[revPBE+D3] Li2In2GeS6 [Cc]: E_f = -0.82 eV atom⁻¹
[PBE+D3] polydymite (Ni3S4) (remark: D3 may have made this false): net magnetic moment μ = 0.00 μB per atom
[r2SCANh] chalcopyrite AgInS2 [I-42d], on the r2SCAN structure: calculated electronic band gap = 1.42 eV; vs expt.: band gap 1.9 eV (chalcopyrite, direct, at unspecified low temperature, electroreflectance)
[r2SCAN+D3] GdIn3 [Pm-3m]: spin contribution to the Gd magnetic moment = 7.22 μB
[BEEF-vdW] VMoO5 [P4/n]: cell volume per atom = 15.4 Å^3/atom; vs expt.: volume 13.30 Å³/atom (diffraction)
[vdW-DF-cx] CdCl2 [R-3m] (remark: without LO-TO splitting): highest-frequency Γ mode without LO–TO splitting = 222 cm⁻¹
[B3LYP] K2SO4 [Pnma]: calculated electronic band gap = 7.24 eV
[MS2] forsterite (Mg2SiO4) [Pnma]: elastic stiffness constant C33 = 334 GPa, elastic stiffness constant C44 = 82.4 GPa, elastic stiffness constant C66 = 69.3 GPa